* trigonal C3 Hf2 Ta1 in P-3m1, no. 164: PET-MAD-S 1.6 (machine-learned potential) volume 12 Å³/atom
* stishovite (SiO2) in P42/mnm: PBE calculated smallest direct gap 5.415 eV; vs expt.: optical gap = 8.75 eV (single crystal, 290 K, optical absorption threshold)
* 3C-SiC in F-43m, +2% biaxial strain in the (111) plane: PBEsol lattice constant a 4.408 Å, density 3.110 g/cm³, mean distance to the nearest neighbour 1.890 Å, shortest distance from C to its first shell of neighbours 1.890 Å, longest distance from C to its first shell of neighbours 1.915 Å, strain normal to the (111) plane -0.416 %; vs expt.: unstrained SiC (3C, F-43m): a = 4.36 Å (300 K); unstrained SiC (β, F-43m): density = 3.2 g/cm³ (powder)
* In1 S1 Sc1 Te2, two-dimensional crystal, +1% in-plane biaxial strain: PBEsol (remark: without LO-TO splitting) top optical phonon 270 cm-1
* trigonal Ag1 In1 in P-3m1, no. 164, +2% isotropic strain within the (0001) plane: r2SCAN+SOC (remark: doubtful: the k-mesh, or the interpolation on it, may be too coarse) density of states within about 0.2 eV of the Fermi level 0.342 states/eV per atom, mean Fermi velocity 9.922 10⁵ m/s
* hexagonal La2 N2 S2 Zr1 in P-6m2, no. 187: SevenNet-l3i5 (machine-learned potential) volume 21 Å³/atom
* PtSn in P63/mmc, on the lattice of AuSn: PBEsol mean distance to the nearest neighbour 2.815 Å, mean distance from the Pt site to its 8 nearest neighbours 2.838 Å
* wurtzite CuCl in P6₃mc, no. 186: PBEsol+U elastic constant C33 85.01 GPa, elastic constant C44 10.72 GPa
* InGaAl2S6 in P-3m1: MACE-MPA-0 (machine-learned potential) elastic constant C44 39.38 GPa, Poisson's ratio (Hill average) 0.338, longitudinal speed of sound in a polycrystal 6.045 km/s, transverse speed of sound in a polycrystal 2.994 km/s, elastic Debye temperature 367.8 K
* hexagonal Re2 Si1 in P6₃/mmc, no. 194: PBEsol density 16.05 g/cm³, mean distance to the nearest neighbour 2.517 Å, lattice constant a 4.352 Å, lattice constant c 5.052 Å, mean distance from the Re site to its first shell of neighbours 2.731 Å
* orthorhombic ordered TiSi₀.₅Ge₀.₅ in Pmmm, no. 47, +2.4% biaxial (100) strain at constant perpendicular cell length: PBE lowest optical phonon at the zone centre (negative if imaginary) 53.08 cm⁻¹
* NiS in Fm-3m: CHGNet 0.3.0 (machine-learned potential) volume 13 Å³/atom; vs expt.: NiS (R3m): volume = 14.02 Å³/atom (diffraction)